DFT results

With PET-MAD-S 1.6 (machine-learned potential), we obtain for Cu₄SnBi (F-43m, No. 216) a volume of 16 Å³/atom.
With DFT-LDA, we obtain for ScRhH6 (R-3m) a volume of 7 Å³/atom.
With GGA-PBEsol, we obtain for Rb₂SiF₂Cl₄ (C2/m, No. 12) a volume of 25 Å³/atom.
With GGA-PBEsol, we obtain for Ga₄AlAs₃Sb₂ (R3m, No. 160) (-1.2% isotropic strain within the (10-10) plane) a volume of 25 Å³/atom.
Calculations on TaWS₃Te (P3m1, No. 156) (+2% [1-100] uniaxial strain) with r2SCAN+D3(BJ) yield a volume of 21 Å³/atom.
Calculations on Ga₄NP₂As (P-4m2, No. 115) with r²SCAN yield a volume of 18 Å³/atom.
With r²SCAN, we obtain for BaCa (R-3m, No. 166) a volume of 53 Å³/atom.
Calculations on Lu₂Te₃ (P2₁/m, No. 11) with HSE yield a volume of 34 Å³/atom.
Calculations on CsRbK₂Au₂Sb₂ (Pm, No. 6) (-1.5% isotropic strain within the (001) plane) with GGA-PBEsol yield a volume of 35 Å³/atom.
Calculations on MgHg₅Se₄Te₂ (P3m1, No. 156) with DFT-LDA yield a volume of 30 Å³/atom.
With GGA-PBEsol, we obtain for Mg₂GeO₄ (Fd-3m, No. 227) (+2.4% [001] uniaxial strain) a volume of 10 Å³/atom. Experiment gives unstrained Mg2GeO4 (Fd-3m) a volume of 10.01 Å³/atom (diffraction).
Calculations on MgScNS (P4/mmm, No. 123) with r²SCAN yield a volume of 14 Å³/atom.